Simulation summary

* Ge1 O2 Sn1 (Cmc2₁), under 1.5 GPa: rev-vdW-DF2 volume 15.8 Å³ per atom
* C2 Ge1 Si3 (P3m1): PBEsol volume 13.0 Å³ per atom
* AgCoTi2F11 (C2/m): PBE+U volume 13.7 Å³ per atom
* SnSiGe2 (R3m): PET-OMAD-S (machine-learned potential) volume 24.7 Å³ per atom
* rocksalt CdSe, under uniaxial strain of +2.4% in the [111] direction: PET-OMat-S (machine-learned potential) volume 24.0 Å³ per atom [experiment: unstrained CdSe (P63mc): volume 28.05 Å³/atom (diffraction)]
* Tl (Im3̄m): PBEsol volume 28.6 Å³ per atom [experiment: volume 29.25 Å³/atom (diffraction)]
* NbZrMo2Si8 (Amm2): MACE-MPA-0 (machine-learned potential) (remark: doubtful: it relaxed to a cell whose proportions differ from the given one's by over 8%) volume 15.0 Å³ per atom
* Ca6 N2 Si1 Sn1 (Fm3̄m): PBEsol volume 22.0 Å³ per atom
* Al3 Ru3 Ti2 (P4̄m2): PET-OMat-S (machine-learned potential) volume 14.7 Å³ per atom
* Al1 Cu3 (P4/mmm): PET-OMat-S (machine-learned potential) volume 12.4 Å³ per atom
* Co1 Mg1 O2 (Cm): MACE-MPA-0 (machine-learned potential) (remark: not the ground state) volume 12.2 Å³ per atom
* In4 S1 Se1 Te2 (P3m1): LDA volume 30.4 Å³ per atom